Compound & Space group & Case & experimental value & Method & Remark & Result \\
\hline
orthorhombic PZT 50/50 & Pmm2, No. 25 & - & - & DFT-r2SCAN & doubtful: it includes the strain energy of another functional's geometry & ΔEf -2.6 eV per atom \\
orthorhombic NaCoCrO4 & Pmmn, No. 59 & - & - & PBE+U & - & lattice parameter a 5.725 Å; unit cell dimension b 11.30 Å; cell parameter along the c axis 4.964 Å \\
monoclinic Al2TaBiO8 & P2, No. 3 & - & - & DFT-PBE & - & volume 11 A^3/atom \\
TaNbMoP3 & Amm2 & +2% uniaxial strain along [100], other dimensions held & - & DFT-PBEsol & - & density of electronic states g(E) within roughly 0.4 eV on either side of the Fermi level 0.363 states/eV per atom; strain energy Es 7.784 meV per atom; stress along the uniaxial loading direction (positive for tension) 8.365 GPa \\
YPbPS & P4/mmm & - & - & vdW-DF-cx & - & bulk modulus B 76 GPa \\
monoclinic Ag2CoNiF7 & C2/m, No. 12 & - & - & DFT-r2SCAN & - & largest on-site spin moment 3.070 μB \\
rhombohedral Fe2ScIn3S8 & R-3m, No. 166 & - & - & RPBE & - & density of electronic states g(E) within roughly 0.4 eV on either side of the Fermi level 0.371 states/eV per atom; near-EF spin polarization -98.71 %; largest on-site spin moment 3.195 μB \\
GaAlAs2 & P3m1 & +3.6% biaxial strain in the (0001) plane & - & DFT-PBEsol & - & computed lowest direct band-gap energy E_dir 0.470 eV \\
orthorhombic GaAl2BN4 & Pmm2, No. 25 & - & - & DFT-PBEsol & - & mh* (harmonic average over directions) 0.700 m_e; modulus of rigidity (Hill average) 136.2 GPa; E_VRH 340.7 GPa; Poisson's ratio νH in the Hill approximation 0.251; Vickers hardness (empirical model) 20.57 GPa \\
tetragonal Ta2Mo2GeSi7 & P4mm, No. 99 & - & - & LAK & - & volume 14 A^3/atom \\
tetragonal SiGe5N8 & I-4, No. 82 & -1% (001) biaxial strain & - & PET-OMAD-S (machine-learned potential) & - & volume 11 A^3/atom \\
cubic Pb2SrIrO6 & Fm-3m, No. 225 & - & - & DFT-PBEsol & - & lattice parameter a 8.429 Å; density 8.763 g/cm^3; mean distance to the closest neighbouring atom 2.157 Å \\
orthorhombic SnGeSi2O8 & Immm, No. 71 & - & - & DFT-PBEsol & - & mh* (harmonic average over directions) 1.311 m_e; modulus of rigidity (Hill average) 140.3 GPa; E_VRH 354.2 GPa; Poisson's ratio νH in the Hill approximation 0.262; vL (polycrystal) 8.826 km s⁻¹ \\
rhombohedral HfCoGe2Si2 & R3m, No. 160 & - & - & PW91 & - & ΔEf -0.2 eV per atom \\
spinel magnesium gallate & Fd-3m, No. 227 & +4.5% (001) biaxial strain & - & revPBE & - & strain energy Es 21.23 meV per atom; ⟨σ∥⟩ (tension positive) 6.453 GPa \\
orthorhombic Tl2Ga2SeTe3 & Fmm2, No. 42 & uniaxial ε_[100] = +1.5%, ε⊥ = 0 & - & DFT-PBEsol & - & strain energy Es 1.330 meV per atom; stress along the uniaxial loading direction (positive for tension) 1.076 GPa \\
hexagonal Ge3Si3N8 & P-6, No. 174 & -3% (0001) biaxial strain, out-of-plane dimension fixed & - & DFT-PBEsol & - & me* 0.41 m_e \\
monoclinic In2GaSc3N6 & Cm, No. 8 & - & - & DFT-PBEsol & - & computed lowest direct band-gap energy E_dir 1.671 eV \\
B1 calcium telluride & - & ε_[001] = +2%, uniaxial & unstrained CaTe (Fm-3m): volume 31.93 Å³/atom (diffraction) & WC & - & volume 32 A^3/atom \\
rhombohedral PbMgSSe & R3m, No. 160 & - & - & DFT (LDA) & - & ΔEf -0.8 eV per atom \\
orthorhombic CaSrRu2O6 & Imm2, No. 44 & - & - & DFT-r2SCAN & - & density of electronic states g(E) within roughly 0.2 eV on either side of the Fermi level 0.299 states/eV per atom; near-EF spin polarization -99.91 %; largest on-site spin moment 1.465 μB \\
rock-salt strontium telluride & - & ε_[001] = -2.4%, uniaxial & - & rSCAN & - & volume 37 A^3/atom \\
trigonal VSnS3Se & P3m1, No. 156 & - & - & PBE+D3(BJ) & - & density of electronic states g(E) within roughly 0.2 eV on either side of the Fermi level 0.415 states/eV per atom; near-EF spin polarization 73.76 %; largest on-site spin moment 1.152 μB \\
cristobalite-type BAsO4 & I-4 & -3% biaxial strain in the (001) plane & unstrained BAsO4 (I-4): volume 11.26 Å³/atom (diffraction) & DFT-PBEsol & - & volume 11 A^3/atom \\